Computed values

BNbC$_2$ (#186) by RPBE => average volume per atom 10.6 Å^3/atom
KBiHf$_2$O$_6$ (#225) by GGA-PBEsol => calculated E$_g$^dir 0.869 eV
ZnHgI4 (P-4m2), -0.8% uniaxial strain along [100] by SevenNet-0+D3(BJ) (machine-learned potential) => energy difference ΔE with respect to the unstrained lattice 0.193 meV per atom, applied uniaxial stress (σ > 0 for tension) -0.204 GPa
ScRuCd$_2$ (#225) by r²SCAN => DOS near E$_F$ (about ±0.2 eV) 1.069 states/eV per atom, mean carrier speed at the Fermi energy 3.385 10⁵ m/s
In$_2$AlAsSb$_2$ (#22), +1.5% isotropic strain within the (001) plane by GGA-PBEsol => average volume per atom 24.5 Å^3/atom
hcp yttrium (#194) by r²SCAN => average volume per atom 33.4 Å^3/atom; vs measured: volume = 33.18 Å³/atom (diffraction)
SnPtS4 (P2/m) by SevenNet-l3i5+D3(BJ) (machine-learned potential) => average volume per atom 20.0 Å^3/atom
Ta$_3$SbO$_{10}$ (#99), at 9 GPa by r²SCAN => calculated band-gap energy 2.28 eV